{"formula": "ordered AlP0.5Sb0.5", "sg": "R3m, no. 160", "case": "-2% equibiaxial strain in (0001)", "xc": "PET-OMat-S (machine-learned potential)", "remark": "without LO-TO splitting", "highest-frequency Γ mode without LO–TO splitting [1/cm]": 408}
{"formula": "V2O5", "sg": "Cmmm", "xc": "DFT-PBEsol", "formation energy [eV atom⁻¹]": -2.11, "measured": "V2O5 (Pmmn): formation enthalpy = -373 kcal/mol (298 K)"}
{"formula": "Hf3Si3N8", "sg": "P-6, no. 174", "xc": "HSEsol", "calculated Eg [eV]": 3.35}
{"formula": "IrSb3", "sg": "Im-3", "case": "-0.8% uniaxial strain along [111]", "xc": "DFT-r2SCAN", "unit-cell edge length a [angstrom]": 9.315, "ρ [g/cc]": 9.162, "average distance from each atom to its closest neighbor [angstrom]": 2.631, "d_min(Ir–first shell) [angstrom]": 2.628, "largest Ir–ligand distance in the first coordination shell [angstrom]": 2.636, "mean lateral strain ε_lat [%]": 0.214, "measured": "unstrained IrSb3 (Im-3): a = 9.253 Å; unstrained IrSb3 (skutterudite, Im-3): density = 9.35 g/cm³ (298 K, X-ray density)"}